[SevenNet-l3i5+D3(BJ) (machine-learned potential)] 6H-CdI2 in No. 164: volume per atom = 35.6 A^3/atom [experiment: CdI2 (P3m1): volume = 35.47 Å³/atom (diffraction)]
[PBEsol] rock-salt YN in Fm-3m: volume per atom = 14.3 A^3/atom [experiment: volume = 14.65 Å³/atom (diffraction)]